Calculated properties

FeGaBSe4 [I-4] | r2SCAN | shear modulus 25 GPa | E-modulus 65 GPa
Cu4Te2SeCl [I-42m, No. 121] | r2SCAN+rVV10 | crystallographic density Dx 5.93 g/cm^3 | energy relative to competing phases 34 meV atom⁻¹ | cohesive energy 3.41 eV atom⁻¹ | DOS at the Fermi level 0.44 per eV per atom
Rb2CaH4 [I4/mmm, No. 139] | r2SCAN | average volume per atom 21.2 Å^3/atom [experiment: volume = 21.57 Å³/atom (diffraction)]
La3Cu3Sb4 [I-43d, No. 220] | r2SCAN+rVV10 | formation energy from the elements -0.96 eV atom⁻¹
Zr2RhPt7 [Cmmm] | r2SCAN | magnetic moment 0.00 μ_B/atom
PdGe64 [R-3m] | r2SCAN | average volume per atom 22.8 Å^3/atom
RbNaTaNCl4 [Ama2, No. 40] | HSE06 | calculated direct band gap 2.83 eV | bandgap calculated with spin–orbit coupling (SOC) 2.80 eV
Li7Ti4O12 [P2/m] | r2SCAN+U | compression modulus 102 GPa
ZrOsTe [F-43m] | r2SCAN | formation energy from the elements -0.55 eV atom⁻¹
BaAl4 [Cmcm, No. 63] | r2SCAN | compression modulus 53 GPa
Hf2TaTe2 [I4/mmm], (001) surface | r2SCAN+rVV10 | surface formation energy 0.24 J/m^2
TaIr4Sn(001) surface [I4/mmm, No. 139] | r2SCAN | electron work function 4.07 eV
NaGdTiO4(100) surface [Pbcm, No. 57] | r2SCAN | ionization potential 5.08 eV
Heusler Co2NbAl [Fm-3m, No. 225] | r2SCAN | crystallographic density Dx 7.55 g/cm^3 | energy relative to competing phases -123 meV atom⁻¹ | cohesive energy 5.33 eV atom⁻¹ | DOS at the Fermi level 0.20 per eV per atom
Sc2B3C [Fmmm, No. 69] | r2SCAN | crystallographic density Dx 3.93 g/cm^3 | energy relative to competing phases -23 meV atom⁻¹ | cohesive energy 6.53 eV atom⁻¹ | DOS at the Fermi level 0.22 per eV per atom
mazorite (Ba3(PO4)2) | r2SCAN | crystallographic density Dx 5.22 g/cm^3 | energy relative to competing phases -144 meV atom⁻¹ | cohesive energy 5.89 eV atom⁻¹ [experiment: density = 5.25 g/cm³]